Calculated properties

According to HSE06@PBE, Mo2Se3Te (P3m1) (under biaxial strain of +2.4% in the (0001) plane) has a calculated min. direct gap of 1.416 eV. In the lab, Mo2Se3Te (alloy, P63/mmc) shows an optical gap of 1.42 eV (1 layer, photoluminescence peak).

According to GGA-PBEsol, VN (P63mc) (remark: doubtful) has an E_form of -0.89 eV/atom. When VN (face centred cubic, Fm-3m) is measured, the formation enthalpy is -218 kJ/mol, or -1.13 eV/atom.

According to PET-OMat-S (machine-learned potential), Rb2PdTe2 (Immm) (-1.5% biaxial strain in the (001) plane) has a mean atomic volume of 35.5 Å³/atom.

At the GGA-PBEsol level, InGa2BAs4 (Pm) (under biaxial strain of +1.2% in the (001) plane) shows an E_strain of 3.052 meV/atom and a mean in-plane stress σ_∥ (positive = tensile) of 1.849 GPa.

At the GGA-PBE level, CuAu-I ordered GaInAs2 ([110] axis strained uniaxially by +1.5%) shows a minimum optical phonon frequency ω_min at the Γ point (imaginary modes negative) of 59.49 cm⁻¹.

At the PET-OMat-S (machine-learned potential) level, Pt2CoSi6 (Immm) shows a Hill-averaged shear modulus G_H of 30.38 GPa, a Young's modulus (Voigt–Reuss–Hill average) of 85.53 GPa, a ν (Hill average) of 0.408, a v_L (polycrystal) of 5.079 km/s, a transverse elastic wave velocity in the polycrystal of 2.003 km/s and a Debye temperature from elastic constants of 273.7 K.

According to PBE+D3(BJ), WAu2S4 (P-42m) (under uniaxial strain of +3% in the [110] direction, other dimensions fixed) (remark: doubtful) has an average high-frequency dielectric constant of 7.011 and a long-wavelength refractive index n_∞ averaged over polarisation directions of 2.648.

According to GGA-PBE, a sheet of ZrSnSe2Te2 (-3% biaxial strain in its plane) has an electronic density of states near the Fermi level (within about 0.2 eV) of 0.272 states/eV per atom, an E_strain of 17.09 meV/atom and an avg. in-plane σ_2D (tension > 0) of -2.091 N/m.

According to LDA, a sheet of BiSbI6 has an ionization potential of 6.39 eV.

According to r²SCAN, MoCrN2 (P-3m1) (4 GPa) (remark: doubtful) has a mean atomic volume of 8.9 Å³/atom.

At the SCAN level, InLi2Sb (P4/mmm) ((001) in-plane biaxial strain of +2.4%, no out-of-plane cell relaxation) (remark: doubtful: the k-mesh, or the interpolation on it, may be too coarse) shows an E_strain of 5.383 meV/atom and a mean in-plane stress σ_∥ (positive = tensile) of 1.667 GPa.

At the PET-OMat-S (machine-learned potential) level, Cu2SbBr (P3m1) (remark: without LO-TO splitting) shows a highest Γ-point phonon frequency of 219 cm⁻¹.